DFT results

Within PBE+D3(BJ), ordered TlGaS0.5Se1.5 (#156) is found to have a density of 6.362 g/cm³, a mean distance to the nearest neighbour of 2.574 Å, a lattice constant a of 3.912 Å, a lattice constant c of 16.09 Å and a mean distance from the Tl site to its 4 nearest neighbours of 2.640 Å.
HfTaNb2N4 (#123) was studied in DFT-PBEsol, where its density equals 11.67 g/cm³, its mean distance to the nearest neighbour equals 2.187 Å, its lattice constant a equals 3.117 Å, its lattice constant c equals 8.807 Å and its mean distance from the Hf site to its 6 nearest neighbours equals 2.208 Å.
rutile-type manganous fluoride was studied in DFT-r2SCAN, where its density equals 3.953 g/cm³, its mean distance to the nearest neighbour equals 2.092 Å, its lattice constant a equals 4.868 Å, its lattice constant c equals 3.295 Å and its mean distance from the Mn site to its 6 nearest neighbours equals 2.117 Å. Experiment gives it a density of 3980 kg/m³, or 3.98 g/cm³ (tetragonal, 298 K) and a = 4.874, c = 3.31 Å (rutile, 295 K, neutron diffraction).
CaCd2 (#191) was studied in DFT-PBEsol, where its density equals 5.898 g/cm³, its mean distance to the nearest neighbour equals 3.010 Å, its lattice constant a equals 4.917 Å, its lattice constant c equals 3.563 Å and its mean distance from the Cd site to its 10 nearest neighbours equals 3.219 Å.
Within DFT-PBEsol, NiRu (#166) is found to have a density of 11.02 g/cm³, a mean distance to the nearest neighbour of 2.557 Å, a lattice constant a of 2.587 Å, a lattice constant c of 12.45 Å and a mean distance from the Ru site to its 12 nearest neighbours of 2.572 Å.
In4NSb3 (#8) was studied in DFT-PBEsol, where its density equals 6.062 g/cm³, its mean distance to the nearest neighbour equals 2.488 Å, its lattice constant a equals 14.38 Å, its lattice constant b equals 4.291 Å, its lattice constant c equals 7.570 Å and its β of the conventional cell equals 100.5 °.
Rb4PtPd (R-3m) was studied in DFT-PBEsol, where its density equals 4.420 g/cm³, its mean distance to the nearest neighbour equals 3.369 Å, its lattice constant a equals 5.548 Å, its lattice constant c equals 27.20 Å and its mean distance from the Rb site to its first shell of neighbours equals 3.611 Å.
TiZr2NbSi4 (#25) was studied in DFT-PBE, where its density equals 5.416 g/cm³, its mean distance to the nearest neighbour equals 2.642 Å, its lattice constant a equals 3.759 Å, its lattice constant b equals 7.612 Å, its lattice constant c equals 4.667 Å and its mean distance from the Nb site to its 12 nearest neighbours equals 2.853 Å.
Within DFT-r2SCAN, HfMoN2 (P4/mmm) is found to have a density of 11.59 g/cm³, a mean distance to the nearest neighbour of 2.208 Å, a lattice constant a of 3.122 Å, a lattice constant c of 4.445 Å and a mean distance from the Hf site to its 6 nearest neighbours of 2.213 Å.
RuWCN (P3m1) was studied in DFT-r2SCAN, where its density equals 12.65 g/cm³, its mean distance to the nearest neighbour equals 2.103 Å, its lattice constant a equals 2.875 Å, its lattice constant c equals 11.40 Å and its mean distance from the W site to its 6 nearest neighbours equals 2.160 Å.
Within DFT-PBEsol, YGa2AlO6 (#146) is found to have a density of 5.587 g/cm³, a mean distance to the nearest neighbour of 1.953 Å, a lattice constant a of 5.136 Å, a lattice constant c of 13.71 Å and a mean distance from the Y site to its 6 nearest neighbours of 2.265 Å.
Ga4AsSb3 (Amm2) was studied in DFT-r2SCAN, where its density equals 5.462 g/cm³, its mean distance to the nearest neighbour equals 2.562 Å, its lattice constant a equals 4.262 Å, its lattice constant b equals 8.523 Å, its lattice constant c equals 12.04 Å and its mean distance from the Ga site to its 4 nearest neighbours equals 2.610 Å.
Cr6SiAs (#200) was studied in DFT-PBE (remark: doubtful), where its density equals 7.338 g/cm³, its mean distance to the nearest neighbour equals 2.312 Å, its lattice constant a equals 4.545 Å and its mean distance from the Cr site to its 14 nearest neighbours equals 2.641 Å.
Within DFT-PBEsol, ordered InP0.5As0.5 (#156) is found to have a density of 5.209 g/cm³, a mean distance to the nearest neighbour of 2.571 Å, a lattice constant a of 4.220 Å, a lattice constant c of 6.936 Å and a mean distance from the In site to its 4 nearest neighbours of 2.590 Å.
Within DFT-PBE, ordered LiTa0.5Nb0.5Se3 (#146) is found to have a density of 5.662 g/cm³, a mean distance to the nearest neighbour of 2.515 Å, a lattice constant a of 6.635 Å, a lattice constant c of 17.58 Å and a mean distance from the Se site to its 4 nearest neighbours of 2.649 Å.
In5As3Sb2 (Imm2) was studied in DFT-PBE, where its density equals 5.368 g/cm³, its mean distance to the nearest neighbour equals 2.714 Å, its lattice constant a equals 4.508 Å, its lattice constant b equals 22.55 Å, its lattice constant c equals 6.345 Å and its mean distance from the In site to its 4 nearest neighbours equals 2.759 Å.
Within DFT-PBE, wurtzite cadmium monosulfide (#186) is found to have a density of 4.594 g/cm³, a mean distance to the nearest neighbour of 2.568 Å, a lattice constant a of 4.200 Å, a lattice constant c of 6.836 Å and a mean distance from the S site to its 4 nearest neighbours of 2.569 Å. In experiments on it, the density is 4.82 g/cm³ (greenockite, hexagonal) and a = 4.13, c = 6.69 Å (wurtzite).
ordered Sn0.75Si0.25C (#215) (-0.5% biaxial strain in the (001) plane) was studied in DFT-PBEsol, where its density equals 6.297 g/cm³, its mean distance to the nearest neighbour equals 2.014 Å, its shortest distance from C to its first shell of neighbours equals 1.924 Å, its longest distance from C to its first shell of neighbours equals 2.165 Å and its strain normal to the (001) plane equals 0.443 %.
Ni3Pd (P-3m1) was studied in DFT-PBEsol, where its density equals 10.07 g/cm³, its mean distance to the nearest neighbour equals 2.482 Å, its lattice constant a equals 2.563 Å, its lattice constant c equals 32.76 Å and its mean distance from the Ni site to its 12 nearest neighbours equals 2.522 Å.
TaW2ReSe8 (#25) was studied in PBE+D3(BJ), where its density equals 9.556 g/cm³, its mean distance to the nearest neighbour equals 2.535 Å, its lattice constant a equals 3.326 Å, its lattice constant b equals 12.46 Å, its lattice constant c equals 5.730 Å and its mean distance from the Re site to its 6 nearest neighbours equals 2.523 Å.
Within DFT-PBE, ST12 germanium is found to have a density of 5.578 g/cm³, a mean distance to the nearest neighbour of 2.521 Å, a lattice constant a of 6.017 Å, a lattice constant c of 7.165 Å and a shortest distance from Ge to another atom of 2.521 Å. When Ge (P43212) is measured, the density is 5880 kg/m³ (γ, tP12, metastable, decompressed from high pressure) and a = 5.93, c = 6.98 Å (γ, tP12, metastable, decompressed from β-Ge).
Within DFT-r2SCAN, ScPb2BiO6 (#38) is found to have a density of 8.645 g/cm³, a mean distance to the nearest neighbour of 2.128 Å, a lattice constant a of 8.297 Å, a lattice constant b of 5.921 Å, a lattice constant c of 5.977 Å and a mean distance from the Bi site to its 4 nearest neighbours of 2.068 Å.
Re2AlB2 (Cmmm) was studied in DFT-PBEsol, where its density equals 13.26 g/cm³, its mean distance to the nearest neighbour equals 2.116 Å, its lattice constant a equals 3.032 Å, its lattice constant b equals 11.55 Å, its lattice constant c equals 3.010 Å and its mean distance from the Re site to its 6 nearest neighbours equals 2.297 Å.
Within DFT-r2SCAN, titanium digermanide (TiGe2) (#139) is found to have a density of 6.652 g/cm³, a mean distance to the nearest neighbour of 2.755 Å, a lattice constant a of 3.362 Å, a lattice constant c of 8.529 Å and a shortest distance from Ti to another atom of 2.755 Å. Measurements on TiGe2 (TiSi2 type, Fddd) find a density of 6.69 g/cm³ (X-ray).
Within DFT-PBE, Zr2TiSiO8 (#82) is found to have a density of 5.086 g/cm³, a mean distance to the nearest neighbour of 1.833 Å, a lattice constant a of 4.890 Å, a lattice constant c of 10.55 Å and a mean distance from the Ti site to its 4 nearest neighbours of 1.861 Å.
LiC (#216) was studied in DFT-PBEsol, where its density equals 1.230 g/cm³, its mean distance to the nearest neighbour equals 2.025 Å, its lattice constant a equals 4.677 Å and its shortest distance from Li to another atom equals 2.025 Å. Experiment gives LiC (orthorhombic, Immm) a density of 1.3 g/cm³.
Within DFT-PBE, YOs3AlSi (#194) is found to have a density of 11.78 g/cm³, a mean distance to the nearest neighbour of 2.617 Å, a lattice constant a of 5.453 Å, a lattice constant c of 7.823 Å and a mean distance from the Os site to its 8 nearest neighbours of 2.618 Å.
Suzuki-type Na6MnCl8 (-1.5% uniaxial strain along [110]) was studied in DFT-PBEsol, where its density equals 2.301 g/cm³, its mean distance to the nearest neighbour equals 2.658 Å, its shortest distance from Mn to its first shell of neighbours equals 2.523 Å, its longest distance from Mn to its first shell of neighbours equals 2.527 Å and its mean transverse strain equals 0.411 %.
La2Pd3IrSn4 (#99) was studied in DFT-PBE, where its density equals 9.129 g/cm³, its mean distance to the nearest neighbour equals 2.822 Å, its lattice constant a equals 4.635 Å, its lattice constant c equals 10.70 Å and its mean distance from the Sn site to its first shell of neighbours equals 2.683 Å.
CsCu2Br3 (#63) was studied in DFT-PBEsol, where its density equals 4.763 g/cm³, its mean distance to the nearest neighbour equals 2.626 Å, its lattice constant a equals 10.40 Å, its lattice constant b equals 12.76 Å, its lattice constant c equals 5.249 Å and its mean distance from the Br site to its first shell of neighbours equals 2.480 Å. In experiments on it, a = 9.871, b = 12.348, c = 5.813 Å (diffraction, on the paper's own axes).
Na2MoO4 (Fd-3m) (+1% biaxial strain in the (001) plane) was studied in DFT-r2SCAN, where its density equals 3.618 g/cm³, its mean distance to the nearest neighbour equals 1.944 Å, its shortest distance from Mo to its first shell of neighbours equals 1.775 Å, its longest distance from Mo to its first shell of neighbours equals 1.775 Å and its strain normal to the (001) plane equals -0.575 %. In experiments on unstrained Na2MoO4 (cubic, H1_1 type, Fd-3m), the density is 3.6 g/cm³.
Within PBE+D3(BJ), CuAlH4 (#65) is found to have a density of 3.300 g/cm³, a mean distance to the nearest neighbour of 1.770 Å, a lattice constant a of 5.895 Å, a lattice constant b of 6.080 Å, a lattice constant c of 2.655 Å and a mean distance from the H site to its first shell of neighbours of 1.773 Å.